In5AlP2As4 in Pm, Si substituting for As (site 2 of 4), 1 in 8 / MACE-MPA-0 (machine-learned potential) / substitution energy: 1.3 eV
K2PdBr4 in P4/mmm / HSEsol / theoretical gap between filled and empty levels: 2.573 eV
WGeSi in I4mm / vdW-DF / density of states within about 0.2 eV of the Fermi level: 0.155 states/eV per atom / mean Fermi velocity: 4.957 10⁵ m/s
InGaS3 in R3c, (11-20) surface, 6.4 Å film / PW91 / theoretical smallest direct gap: 1.131 eV; vs expt.: bulk InGaS3 (P61): band gap = 2.73 eV (imaging spectroscopic ellipsometry)
KMnFeAs2 in Cmme, (110) surface plane, 9.7 Å thick layer / PBEsol / mean distance to the nearest neighbour: 2.500 Å / distance between the film's outermost nuclei: 9.024 Å / shortest distance between two atoms: 2.236 Å
orthorhombic GeS in Pnma / rVV10 (remark: doubtful) / electron effective mass: 0.57 electron masses
Hf2SSe3 in P-3m1, free-standing 2D crystal, 2 monolayers / HSE06@PBE / theoretical band gap: 1.4 eV; vs expt.: bulk Hf2SSe3 (alloy, P-3m1): band gap = 1.35 eV (300 K, optical absorption edge)
MgO, (110) film, about 12 Å thick / TPSS / theoretical smallest direct gap: 2.342 eV
Rh2S3, slab model of the (0001) surface, approximately 8 Å thick / rSCAN / ionization energy: 5.3 eV
Mg3HgTe4 in P-43m / PBEsol / formation energy: -0.6 eV per atom
B3 ZnO, Y_Zn, 1 of 16 replaced / RPBE (remark: doubtful: it includes the strain energy of another functional's geometry) / substitution energy: -3.7 eV
Ni2GeSi in P2_1/m / PBEsol / formation energy: -0.5 eV per atom
Ta2Mo2CN in I-4m2 / PBEsol (remark: without LO-TO splitting) / highest zone-center phonon: 685 cm⁻¹
FeCo2Ni3 in C2/m / PBEsol / density of states within about 0.2 eV of the Fermi level: 1.093 states/eV per atom / spin polarisation near the Fermi level: -71.31 % / largest spin moment on one atom: 2.560 μB
B2 RuAl in Pm-3m, (110) surface plane, 12.5 Å thick layer / r2SCAN / density of states within about 0.2 eV of the Fermi level: 0.837 states/eV per atom
MnRhAs in P-62m, Cu_Rh, 11.1% Cu doping / PBEsol / density of states within about 0.4 eV of the Fermi level: 0.534 states/eV per atom / spin polarisation near the Fermi level: -36.98 % / net spin moment of the cell: 28.37 μB / largest spin moment on one atom: 3.255 μB
cubic perovskite BaSnO3, In_Sn, 1 of 8 replaced / PBE / substitution energy: 1.8 eV
SnSi2C3 in Imm2, (100) surface plane, 6.5 Å thick layer / PBE / ionization energy: 5.1 eV
WReS4 in C2/m, free-standing 2D crystal, 2 monolayers / LDA / work function: 4.5 eV
A7 Sb / r2SCAN (remark: doubtful) / density of states within about 0.2 eV of the Fermi level: 0.056 states/eV per atom
HfZrSeS2O3, free-standing 2D crystal / PBE / formation energy: -1.7 eV per atom
CuPt-ordered InGaP2, Mg_In, 14.3% Mg doping / r2SCAN / theoretical widest gap near the Fermi level: 1.206 eV / theoretical gap between filled and empty levels: 0.000 eV; vs expt.: undoped Ga0.5In0.5P (CuPt-ordered, R3m): band gap = 1.85 eV (298 K, ordered alloy, smallest gap observed)
3R-NbSe2, free-standing 2D crystal, 2 monolayers / LDA / density of states within about 0.2 eV of the Fermi level: 0.856 states/eV per atom
B6C3SeS2, free-standing 2D crystal / PBEsol (remark: doubtful) / ionization energy: 4.8 eV
Co2Cu in P-3m1, (10-10) surface plane, 6.4 Å thick layer / MEAM (force field) / surface energy: 1.9 J/m²
SnF2 in Fm-3m, (111) surface, 13.4 Å film / SevenNet-l3i5 (machine-learned potential) / surface energy: 0.0 J/m²
CoCu2 in I4/mmm, (110) surface plane, 5.2 Å thick layer / PBEsol / work function: 4.7 eV
Bi3Se4 in R-3m, free-standing 2D crystal, 1 layer thick / PBE+D4 / density of states within about 0.2 eV of the Fermi level: 0.334 states/eV per atom
AlOCl in Pmmn, free-standing 2D crystal, 2 monolayers / PBE+D3(BJ) / mean distance to the nearest neighbour: 2.014 Å / height between the outermost atoms: 12.86 Å / mean spacing of the layers: 7.833 Å
MoRuSi2 in Pmm2 / PBEsol / density of states within about 0.4 eV of the Fermi level: 0.420 states/eV per atom / energy of mixing from RuSi and MoSi in the P-6m2 structure: -39.01 meV/atom
YScNb2O8 in P2 / MACE-MPA-0 (machine-learned potential) / elastic Debye temperature: 374.6 K
beta-NaBH4 in P4_2/nmc, neutral V_Na, vs. pure elements, 24 atoms/cell / AM05 (remark: doubtful: it includes the strain energy of another functional's geometry) / formation energy: 4.2 eV